Calculated properties

| Formula | Symmetry | System | Method | Mean atomic volume [Å³ per atom] | experiment |
|---|---|---|---|---|---|
| AsSc₃Se | P4/nmm | - | r2SCAN | 20 | - |
| Cs₂Hg₂MgTe₄ | Ibam | - | r2SCAN | 39 | - |
| LuOF | R-3m | - | r2SCAN | 12 | - |
| CdAl3SnAs5 | P1 | - | r2SCAN | 25 | - |
| Bi₂O₇Pt₂ | Fd-3m | - | r2SCAN | 13 | volume = 12.68 Å³/atom (diffraction) |
| AsGaSi | Cmc2₁ | - | r²SCAN+rVV10 | 22 | - |
| AsC₂Pa₃ | P6₃/mmc | - | r2SCAN | 19 | - |
| CTi₃ | P-6m2 | no spin | r2SCAN | 14 | - |
| RbBa2La18Cu32Au6 | R-3m | - | r2SCAN | 23 | - |
| Fe₂Mg₇O₉ | C2/m | - | r²SCAN+U | 10 | - |
| GeN₄TiZn₂ | I-4 | - | r2SCAN | 12 | - |
| monoclinic Nb₂O₆Sr | - | - | r2SCAN | 13 | volume = 13.18 Å³/atom (diffraction) |